PET-OMat-S (machine-learned potential) run on Ta5VC2N4 (space group Cm) finished: heat of formation = -0.9 eV per atom
r²SCAN run on ScCuOSe (space group Pmm2, No. 25) (remark: without LO-TO splitting) finished: highest phonon wavenumber at q = 0 (without LO–TO splitting) = 437 1/cm
SevenNet-0 (machine-learned potential) run on KVTe2 (space group R3m, No. 160) (remark: without LO-TO splitting) finished: highest phonon wavenumber at q = 0 (without LO–TO splitting) = 184 1/cm
PBE+D3(BJ) run on Si2CN4 (space group Aea2) finished: atomic volume = 13 Å3/atom
PBE run on Ca2ZnO3 (space group Immm, No. 71), ε_biax = +2.4% in the (001) plane finished: atomic volume = 13 Å3/atom
PBEsol run on manganese(II) aluminate spinel (space group Fd-3m, No. 227) (remark: not the ground state) finished: density ρ = 4.176 g/cc, average nearest-neighbour interatomic distance = 1.938 angstrom, a-axis length = 8.194 angstrom, mean Al-site bond distance (CN = 6) = 1.928 angstrom [experiment: density = 4.04 g/cm³ (spinel, X-ray density), a = 8.26 Å (spinel)]
PBE run on HgCd3S3Se (space group P3m1, No. 156) (remark: without LO-TO splitting) finished: highest phonon wavenumber at q = 0 (without LO–TO splitting) = 273 1/cm
LDA run on indium monochloride, 2D sheet finished: theoretical band gap = 2.7 eV
PBE+D3(BJ) run on Al2SeS (space group P-6m2, No. 187), in the Ga2SeS lattice finished: static dielectric constant κ = 9
r²SCAN run on Zn2CdPb (space group F-43m, No. 216) (remark: doubtful) finished: average nearest-neighbour interatomic distance = 3.042 angstrom
MACE-MPA-0 (machine-learned potential) run on CdZnO2 (space group P4/mmm, No. 123) (remark: without LO-TO splitting) finished: highest phonon wavenumber at q = 0 (without LO–TO splitting) = 452 1/cm
PBE run on CdZn3Se4 (space group Pmm2), +3.6% biaxial strain in the (100) plane finished: reciprocal of the direction-averaged inverse hole effective mass = 0.172 m_0, ⟨σ∥⟩ (tension positive) = 3.378 GPa
PBE run on Pb2SnTiO6 (space group Pmm2) finished: a-axis length = 3.875 angstrom, b lattice parameter = 7.746 angstrom, c-axis lattice parameter = 4.959 angstrom, density ρ = 7.552 g/cc, average nearest-neighbour interatomic distance = 2.042 angstrom, shortest Sn nearest-neighbour distance = 1.965 angstrom
PBE run on Mn4Se3Te (space group Pmm2, No. 25), uniaxial [100] strain of -3.6% finished: highest spin magnetic moment among all atomic sites = 3.904 μB, strain energy per atom = 6.630 meV per atom, uniaxial tensile stress (negative in compression) = -2.804 GPa
r2SCAN+D3(BJ)-ATM+SOC run on WReS2Se2, sheet (remark: doubtful: it includes the strain energy of another functional's geometry) finished: heat of formation = -0.5 eV per atom
r²SCAN run on In2Ga3AlAs6 (space group P1, No. 1), ε_biax = -1.2% in the (001) plane finished: a-axis length = 4.045 angstrom, b lattice parameter = 6.787 angstrom, c-axis lattice parameter = 10.72 angstrom, density ρ = 5.259 g/cc, average nearest-neighbour interatomic distance = 2.462 angstrom, shortest Ga nearest-neighbour distance = 2.426 angstrom
HSE06@PBE run on gallium monophosphide (space group R-3m, No. 166) finished: theoretical band gap = 1.4 eV [experiment: GaP (phase not stated): band gap = 2.26 eV (near room temperature)]
PET-OMat-S (machine-learned potential) run on K2NaWF6 (space group Fm-3m, No. 225) finished: atomic volume = 17 Å3/atom
PET-OMAD-S (machine-learned potential) run on B2 AlPd, uniaxial [110] strain of -0.8% finished: strain energy per atom = 0.436 meV per atom, uniaxial tensile stress (negative in compression) = -1.200 GPa
PBEsol run on LaPdIn2 (space group Cmmm, No. 65), in the LaNiIn2 lattice finished: density of electronic states g(E) within roughly 0.2 eV on either side of the Fermi level = 0.623 states/eV per atom
PBE+D3(BJ) run on Ga3PAs2 (space group P3m1, No. 156) finished: θD^el = 355.1 K
HSEsol run on zinc tin trioxide (space group P2/c, No. 13), -3% biaxial strain parallel to (001), zero out-of-plane strain finished: theoretical minimum direct energy gap = 0.889 eV [experiment: unstrained ZnSnO3 (R-3): band gap = 3.7 eV (powder, optical absorption)]
PBE run on anti-Ruddlesden-Popper Sr4P2O (space group I4/mmm), +4.5% biaxial strain in the (001) plane, other dimensions held (remark: doubtful) finished: strain energy per atom = 36.79 meV per atom
r²SCAN run on MgSnSeTe (space group P4/mmm, No. 123) finished: theoretical band gap = 0.0 eV
MS2 run on Pt4S3Se5 (space group P3m1, No. 156), under +3% shear between [0001] and [1-100] finished: density of electronic states g(E) within roughly 0.4 eV on either side of the Fermi level = 0.160 states/eV per atom
r2SCAN+SOC run on InS (space group I4/mcm) finished: atomic volume = 26 Å3/atom [experiment: InS (Pnnm): volume = 23.29 Å³/atom (diffraction)]
PBE+U run on KNa3EuSn6 (space group P6_3/mmc, No. 194) finished: highest spin magnetic moment among all atomic sites = 6.730 μB
PBEsol run on iron distannide (space group Fmmm, No. 69), uniaxial [001] strain of +1% finished: longest Fe bond length in the first coordination shell = 2.764 angstrom, strain averaged over the two transverse directions = -0.176 %
r²SCAN run on EuTe (space group Fm-3m) (remark: doubtful: it includes the strain energy of another functional's geometry) finished: heat of formation = -2.0 eV per atom [experiment: formation enthalpy = -389.9 kJ/mol (rock-salt, 298 K)]
PBEsol run on LiNbNCl (space group P-6m2, No. 187), at 3 GPa finished: atomic volume = 13 Å3/atom
GW (G0W0@PBE) run on Zn2STe (space group P3m1, No. 156) finished: theoretical minimum direct energy gap = 1.143 eV
HSE06 run on GaAlBN3 (space group P3m1, No. 156) finished: theoretical band gap = 4.6 eV